r²SCAN predicts that GaP [R3m] has a shear modulus of 57 GPa and a Young's modulus of 141 GPa. Experimentally, GaP (F-43m) has a shear modulus of 56.5 GPa and a Young's modulus of 142 GPa.

DD-r²SCANH with spin-orbit coupling predicts that scheelite-type BaMoO₄ [I4₁/a] has an excess of the least direct gap over the band gap by DD-r2SCANH of 0.00 eV.

r²SCAN predicts that the (10-12) surface of Be9O6N2 [P63/mmc] has a surface energy of 1.8 J/m².

r²SCAN+rVV10 gives MgBe₄Se₅ [Cmc2₁] a lattice thermal conductivity along a at 300 K by the Boltzmann equation in r2SCAN of 16.44 W/(m K), a lattice thermal conductivity along b at 300 K by the Boltzmann equation in r2SCAN of 22.14 W/(m K), a lattice thermal conductivity along c at 300 K by the Boltzmann equation in r2SCAN of 25.39 W/(m K), a free path beyond which half of the heat is carried at 300 K by the Boltzmann equation in r2SCAN of 199.9 nm, a mean lattice thermal conductivity with one isotope of each element at 300 K by the Boltzmann equation in r2SCAN of 25.06 W/(m K) and a share of the heat-carrying phonons' scattering that is by four-phonon collisions at 300 K by the Boltzmann equation in r2SCAN of 6.6 %.

r²SCAN predicts that Ac₂O₃ [Cmcm] has a volume of 18 Å³ per atom. When Ac2O3 (P-3m1) is measured, the volume is 18.16 Å³/atom (diffraction).

r²SCAN predicts that BaGaN [P4/nmm] has a least plasma energy over polarisations of 1.48 eV, a ratio of the second-greatest to the greatest of the three principal plasma energies of 1, a share of sunlight that a flat surface absorbs of 65 %, a transmittance of daylight through a film 10 nm thick of 61 %, a plasmonic quality −ε1/ε2 at 633 nm of 0.00 and a reflectance at 633 nm of 24 %.

r²SCAN gives ScTi3 [P63/mmc] (remark: the magnetic order is undecided) a net magnetic moment of 0.0 μB per atom.

Boltzmann equation in PET-MAD, on a structure that the potential relaxed and DFT didn't gives Ca₃Sb₂O₆ [P2₁/c] (temperature: 300) a share of the lattice thermal conductivity that is tunnelling between modes at 300 K by the Boltzmann equation in a learned potential of 28.83 %, a share of the heat-carrying phonons' scattering that is by four-phonon collisions at 300 K by the Boltzmann equation in a learned potential of 5.9 %, a free path beyond which half of the heat is carried at 300 K by the Boltzmann equation in a learned potential of 17.4 nm, a lattice thermal conductivity along a at 300 K by the Boltzmann equation in a learned potential of 1.47 W/(m K), a lattice thermal conductivity along b at 300 K by the Boltzmann equation in a learned potential of 1.33 W/(m K) and a lattice thermal conductivity along c at 300 K by the Boltzmann equation in a learned potential of 1.78 W/(m K).

r²SCAN predicts that SrCu₈Au₄Zn [I4/mcm] has a phonon-limited resistivity at 300 K along the best direction in r2SCAN of 9.24 μΩ cm, a ratio of the highest to the lowest resistivity by direction in r2SCAN of 1.22, a phonon-limited resistivity at 77 K by Ziman's formula in r2SCAN of 1.89 μΩ cm, a rise of the phonon-limited resistivity with temperature at 300 K in r2SCAN of 0.350 % per K, a Drude lifetime of the electrons at 300 K in r2SCAN of 19.8 fs and a plasma energy in r2SCAN of 5.02 eV.

Meep, on r²SCAN+U with the gap of HSE06 predicts that Cu₄Co₃AlO₈ [R3̄m] has a wire-grid extinction ratio at 248 nm of 50.1 dB and a wire-grid transmittance at 248 nm of 41 %.

r²SCAN+rVV10 gives SrAlSiN₃ [Cc] a change of the mean refractive index with pressure of -0.41 10⁻³ per GPa, a largest stress-optic coefficient of 3.65 per TPa, a largest acousto-optic figure of merit for longitudinal sound of 0.41 10⁻¹⁵ s³/kg and a largest Brillouin figure n⁷p²/ρv of 48.0 10⁻⁹ m² s/kg.

GGA-PBEsol gives LiGaTiGeO₆ [R3] a volume of 10 Å³ per atom.

r²SCAN+rVV10 predicts that α-Ba₂ZrF₈ has a formation energy of -4.3 eV per atom.

r²SCAN gives Ba₂WO₅ [Pnma] a lattice thermal conductivity along a at 300 K by the Boltzmann equation in r2SCAN of 1.16 W/(m K), a lattice thermal conductivity along b at 300 K by the Boltzmann equation in r2SCAN of 2.27 W/(m K), a lattice thermal conductivity along c at 300 K by the Boltzmann equation in r2SCAN of 1.05 W/(m K), a free path beyond which half of the heat is carried at 300 K by the Boltzmann equation in r2SCAN of 4.9 nm, a mean lattice thermal conductivity with one isotope of each element at 300 K by the Boltzmann equation in r2SCAN of 1.50 W/(m K) and a share of the heat-carrying phonons' scattering that is by four-phonon collisions at 300 K by the Boltzmann equation in r2SCAN of 10.0 %.

r²SCAN predicts that MgIn₂P₁₂N₂₂ [Pm] has a shear modulus of 43 GPa and a Young's modulus of 111 GPa.

r²SCAN predicts that AgCdAlTeSe₂ [C222₁] has a net magnetic moment of 0.0 μB per atom.

r²SCAN gives ScZr₃Be₂B₆ [P6/mmm] a net magnetic moment of 0.0 μB per atom.

r²SCAN+rVV10 predicts that MnZnAl₂Sb₂Te₂ [R3m] has a formation energy of -0.4 eV per atom.

r²SCAN+rVV10 gives NiPd₂P₄S₂ [P2₁/c] a bulk modulus of 80 GPa.

r²SCAN+U gives K₃CuO₃ [P1̄] a volume of 17 Å³ per atom.

AMSET without the carriers' screening of phonons (r²SCAN's bands fitted to HSE06's, with spin-orbit coupling) predicts that Bi₂SeS₂ [R3m] has a mobility of holes at 900 K by AMSET of 8 cm²/(V s), a peak power factor with holes at 900 K by AMSET of 11.9 μW/(cm K²), a Seebeck coefficient with 10¹⁹ holes per cm³ at 900 K by AMSET of 240 μV/K, a peak figure of merit with holes at 900 K for an assumed lattice of 0.64, a mobility of holes at 900 K by AMSET along the second-best axis of 10 cm²/(V s) and a rate at which polar phonons scatter holes in the pure crystal at 900 K of 289.3 per ps.

Boltzmann equation in the hybrid HSE06 predicts that ordered In₀.₂₅Ga₀.₇₅N [P4̄3m] (temperature: 300) has a mean lattice thermal conductivity in HSE06 at 300 K of 96.0 W/(m K), a lattice thermal conductivity in its worst direction at 300 K by the Boltzmann equation in HSE06 of 95.98 W/(m K), a ratio of the best direction's lattice thermal conductivity to the worst's at 300 K by the Boltzmann equation in HSE06 of 1.00, a mean width of the phonons, as a share of their frequency, at 300 K by the Boltzmann equation in HSE06 of 0.20 % and a share of the lattice thermal conductivity that is tunnelling between modes at 300 K by the Boltzmann equation in HSE06 of 1.00 %. In the lab, In0.25Ga0.75N (alloy, P63mc) shows a thermal conductivity of 2.8 W/(m K) (film, 608 nm, 295 K, time-domain thermoreflectance).

r²SCAN gives ordered SnTe₀.₅S₀.₅ [Pmn2₁] a shear modulus of 15 GPa and a Young's modulus of 37 GPa.

Boltzmann equation in PET-MAD, on a structure that the potential relaxed and DFT didn't gives 3R-CuScO₂ (temperature: 300) a share of the lattice thermal conductivity that is tunnelling between modes at 300 K by the Boltzmann equation in a learned potential of 0.68 %, a share of the heat-carrying phonons' scattering that is by four-phonon collisions at 300 K by the Boltzmann equation in a learned potential of 12.9 %, a free path beyond which half of the heat is carried at 300 K by the Boltzmann equation in a learned potential of 83.9 nm, a lattice thermal conductivity along a at 300 K by the Boltzmann equation in a learned potential of 18.90 W/(m K), a lattice thermal conductivity along b at 300 K by the Boltzmann equation in a learned potential of 18.90 W/(m K) and a lattice thermal conductivity along c at 300 K by the Boltzmann equation in a learned potential of 36.19 W/(m K).